Formula & Symmetry & System & Theory & Remark & Result & expt. \\
\hline
Ti$_5$GeSi$_2$ & Fmmm & Ge$_{\mathrm{Ti}}^{×}$ center (14-fold site), 32-site supercell & HSE06 & - & mean density of states in a window of roughly ±0.4 eV centred on E$_F$ 0.609 states/eV per atom & - \\
Nb3Se4 & P63/m & (0001) surface, 6.9 Å film & MS0 & doubtful: it includes the strain energy of another functional's geometry & surface energy 0.97 J/m2 & - \\
BaMgAgGa & R3m & Mg$_{\mathrm{Ag}}^{×}$ center, 32-site supercell & r2SCAN+D3(BJ) & - & mean density of states in a window of roughly ±0.4 eV centred on E$_F$ 0.594 states/eV per atom & - \\
MoFe$_4$Pt & F$\bar{4}$3m & Pb$_{\mathrm{Mo}}$ center, site fraction 1/4 & PBEsol+DMFT & - & maximum dynamically screened moment of a d shell in the paramagnetic state 1.713 μB; largest instantaneous d-shell magnetic moment 2.331 μB & - \\
YbBr2 & Pnnm & (110) surface, 9.3 Å film & SevenNet-l3i5 (machine-learned potential) & doubtful & surface energy 0.17 J/m2 & - \\
Y$_4$Rh$_3$Pd & P4/mmm & Rh$_{\mathrm{Pd}}^{×}$ center, 32-atom supercell, referenced to the pure elements & PBEsol & - & E$_{form}$ 0.16 eV & - \\
A-lanthanum oxide & - & Pb$_{\mathrm{La}}$ center, site fraction 1/18 & SevenNet-0+D3(BJ) (machine-learned potential) & - & energy of substitution 6.14 eV & - \\
CaMn4Ge6 & I-42m & (001) surface, 8.7 Å film & HSEsol & doubtful: it includes the strain energy of another functional's geometry & surface energy 0.95 J/m2 & - \\
Cu2Sb-type manganese aluminum germanide & - & Fe$_{\mathrm{Ge}}$ center, site fraction 1/8 & r2SCAN & - & mean density of states in a window of roughly ±0.4 eV centred on E$_F$ 0.430 states/eV per atom; spin polarization near the Fermi level -0.88 %; net μ$_{spin}$ per cell 21.85 μB; maximum local spin moment 2.766 μB & - \\
Mg$_2$Sn$_5$ & P4/mbm & - & PET-MAD-S 1.6 (machine-learned potential) & - & formation enthalpy -0.01 eV atom⁻¹ & - \\
stannite-type copper cadmium tin selenide & - & Ge$_{\mathrm{Se}}$ center, site fraction 1/16 & r2SCAN & - & a-axis lattice constant 5.829 angstrom; c 11.55 angstrom; ⟨d⟩ from the doped site to its 4 NNs 2.501 angstrom; atomic volume change ΔΩ/Ω$_0$ -0.134 % & - \\
Y$_2$Sc$_2$GaN$_5$ & R$\bar{3}$m & v$_{\mathrm{Y}}^{×}$ center, 30-site supercell & DD-RSH-CAM & doubtful: the moment doesn't fit the electron count, so bands are partly filled on this k-mesh & theoretical largest E$_g$ near the Fermi energy 1.465 eV; theoretical HOMO-LUMO gap 0.000 eV; net μ$_{spin}$ per cell 2.5 μB; maximum local spin moment 0.523 μB & - \\
hexagonal GaTe & P63/mmc & Co substituting for Te, 1 in 16 & r2SCAN+D3(BJ) & - & energy of substitution 3.77 eV & - \\
Sc$_6$PdSi$_2$ & P$\bar{6}$2m & - & SevenNet-l3i5 (machine-learned potential) & - & G$_H$ 25.46 GPa; E$_{VRH}$ 69.74 GPa; C11 121.0 GPa; C12 71.42 GPa; C13 80.46 GPa; C33 99.27 GPa & - \\
NbW$_3$Co$_3$NiGe$_4$ & Pm & - & SevenNet-0 (machine-learned potential) & - & Θ$_D$ (elastic) 242.4 K & - \\
CaMgTaN$_3$ (1 0 0) & P2$_1$/m & d$_{slab}$ = 11.5 Å & PBEsol & - & electron affinity (EA) 2.05 eV & - \\
zinc telluride & P4/nmm & - & r2SCAN+rVV10 & - & G$_H$ 14.55 GPa; E$_{VRH}$ 35.83 GPa; C11 77.90 GPa; C12 5.51 GPa; C13 12.35 GPa; C33 19.62 GPa & ZnTe (F-43m): shear modulus = 23.5 GPa, Young's modulus = 61 GPa (literature aggregate value) \\
La$_8$SnSb$_3$Te$_4$ & R$\bar{3}$m & v$_{\mathrm{Te}}^{×}$ center (site 1 of 2), 32-atom supercell, referenced to the pure elements & r2SCAN & - & E$_{form}$ 4.62 eV & - \\
Ta$_6$Mo (0 0 1) & I4/mmm & d$_{slab}$ = 11.5 Å & PBEsol & - & work function 3.97 eV & - \\
Ag$_3$NbSe$_2$Te$_2$ & Cmm2 & Nb$_{\mathrm{Te}}^{×}$ center, 32-site supercell & HISS & - & theoretical largest E$_g$ near the Fermi energy 0.897 eV; theoretical HOMO-LUMO gap 0.897 eV; net μ$_{spin}$ per cell 3 μB; maximum local spin moment 2.176 μB & - \\
HfPtAl & P$\bar{6}$2c & v$_{\mathrm{Pt}}^{×}$ center (10-fold site), 36-site supercell & HSE06 & - & mean density of states in a window of roughly ±0.4 eV centred on E$_F$ 0.318 states/eV per atom & - \\
SrIrO$_4$ & C2/c & - & r2SCAN & - & a-axis lattice constant 5.394 angstrom; lattice parameter b 13.21 angstrom; c 5.027 angstrom; ρ 6.378 g/cc; mean distance to the closest neighbouring atom 1.996 angstrom; angle between the a and c axes of the conventional cell 91.98 ° & - \\
FeCoNi & Pnma & - & HISS & - & mean density of states in a window of roughly ±0.4 eV centred on E$_F$ 0.252 states/eV per atom; spin polarization near the Fermi level -14.08 %; maximum local spin moment 3.193 μB & - \\
tin(II) oxalate & C2/c & As$_{\mathrm{Sn}}$ center, site fraction 1/6 & LDA & - & theoretical largest E$_g$ near the Fermi energy 1.839 eV; theoretical HOMO-LUMO gap 0.066 eV & - \\
LiZrRhSn & F$\bar{4}$3m & - & r2SCAN & - & a-axis lattice constant 6.442 angstrom; ρ 7.945 g/cc; mean distance to the closest neighbouring atom 2.790 angstrom; shortest nearest-neighbor distance 2.790 angstrom & - \\
Ba$_3$SrAu$_2$O & Immm & - & TM & - & mean density of states in a window of roughly ±0.4 eV centred on E$_F$ 0.754 states/eV per atom & - \\
MgPb$_4$S$_4$Se & C2/m & P$_{\mathrm{Se}}$ center, site fraction 1/5 & r2SCAN & - & theoretical largest E$_g$ near the Fermi energy 0.843 eV; theoretical HOMO-LUMO gap 0.000 eV & - \\
Ag$_2$ZnCoTeO$_6$ & C2 & - & PBEsol & - & cell volume per atom 13.8 Å³/atom & - \\
aluminum monoselenide & P6$_3$mc & Br$_{\mathrm{Se}}$ center (site 4 of 4), site fraction 1/24 & BEEF-vdW & - & net μ$_{spin}$ per cell 0.969 μB; maximum local spin moment 0.030 μB & - \\
B$_7$P$_3$As$_2$Sb$_2$ & R3m & Te$_{\mathrm{Sb}}$ center (site 2 of 2), site fraction 1/8 & HSE06 & - & theoretical largest E$_g$ near the Fermi energy 0.916 eV; theoretical HOMO-LUMO gap 0.000 eV & - \\
β-TaNO (1 0 0) & P2$_1$/c & d$_{slab}$ = 4.9 Å & HSEsol & - & theoretical direct band gap 2.217 eV & bulk TaNO (P21/c): smallest direct gap = 2.67 eV (powder, optical) \\
Sn2PtS4Se2 & Cm & sheet, 2 layers & r2SCAN+D3(BJ) & - & average electron effective mass 1.34 mₑ & - \\